DFT results

ordered Hf₁.₅Zr₀.₅Mo₀.₅W₀.₅N₃ (R3, no. 146), Vac_{Zr}× defect, 48-atom cell
functional: r2SCAN
average nearest-neighbor outward relaxation at the defect site: 0.079 angstrom

Y₂TaSbO₈ (P2, no. 3)
functional: PBE
formation energy per atom: -2.82 eV atom⁻¹

CdCl2-type NiI₂, 2D slab, 4 layers
functional: rev-vdW-DF2
remark: not the ground state
work function: 5.27 eV

Lu₂CaS₄ (I4₁/amd, no. 141), Zn_{Ca} defect, 1 in 4
functional: PBE
substitutional energy: 2.79 eV

SnBiSbTe4 (R3m), sheet, 2 layers
functional: LDA
ionization energy: 5.06 eV

ordered Ta₀.₂₅Nb₀.₇₅As₀.₂₅P₀.₇₅ (Pmm2, no. 25)
functional: PBEsol
remark: doubtful: the average over energy may be far from the value at the Fermi level itself, and can even change the other way
density of states N(E) averaged over approximately EF ± 0.4 eV: 0.260 states/eV per atom

ordered GaSe₀.₂₅S₀.₇₅ (P3m1, no. 156), under -2.4% of biaxial strain in the (0001) plane
functional: PBE+D3(BJ)
unit-cell parameter a: 3.546 angstrom
lattice parameter c: 15.83 angstrom

4H-SiC, Vac_{C}× defect (site 2 of 2), 72-atom cell, Si-rich
functional: r2SCAN
formation enthalpy: 4.54 eV

HfSnS2Se2 (Pm)
functional: PBE+D3(BJ)
volume: 23.9 Å³ per atom

rutile VO₂, (100) facet, 6.8 Å film
functional: PBEsol
net magnetization: 0.33 μB/atom

BN (P-6m2, no. 187), 2D slab, 5 layers
functional: revPBE
EA: 1.24 eV
lab value: BN (cubic, F-43m): electron affinity -0.3 eV

TaRu₃ (Pm-3m, no. 221)
functional: r2SCAN
computed E_gap: 0.00 eV

Al₂O₃ (R3m, no. 160), (11-20) facet, 4.5 Å film
functional: LDA
ionization energy: 6.73 eV

HfSSe (C2/m, no. 12), 2D slab, 3 layers
functional: LDA
ionization energy: 5.86 eV

CoAl₃ (Pm-3m, no. 221), (111) facet, 8.7 Å film
functional: PBEsol
surface energy: 1.00 J m-2

LiGe₂N₃ (Cmc2₁, no. 36)
functional: PBEsol
computed E_gap: 2.89 eV
lab value: band gap 3.9 eV (powder, diffuse reflectance)

In2GaPAs2 (Imm2)
functional: PBE
volume: 26.5 Å³ per atom

NbSi2C3 (I-4m2)
functional: r2SCAN
remark: doubtful
density of states N(E) averaged over approximately EF ± 0.4 eV: 0.388 states/eV per atom

CsLiTeO₄ (I-4, no. 82), (100) facet, 6.0 Å film
functional: PBE
avg. NN distance rNN: 1.988 angstrom
distance between the top and bottom atomic planes of the slab: 4.570 angstrom
minimum nearest-neighbour distance: 1.826 angstrom

antifluorite Na₂Se (Fm-3m, no. 225), (110) facet, 9.7 Å film
functional: r2SCAN
surface energy: 0.40 J m-2

Rb₂LiFeF₆ (P-3m1, no. 164), (11-20) facet, 9.1 Å film
functional: PBEsol
largest local spin magnetic moment μ_spin: 4.090 Bohr magnetons

Hf₂ZrC₃ (P-3m1, no. 164), (10-10) facet, 11.3 Å film
functional: WC
remark: doubtful: it includes the strain energy of another functional's geometry
surface energy: 4.28 J m-2

NbZrS₂Te₂ (P2/m, no. 10), 2D slab, 2 layers
functional: r2SCAN+D3(BJ)
work function: 4.89 eV

ordered InAl₀.₇₅Ga₀.₂₅Se₃ (R3, no. 146), Vac_{In}× defect (site 3 of 4), 40-atom cell, from the pure elements
functional: PBE
formation enthalpy: 3.64 eV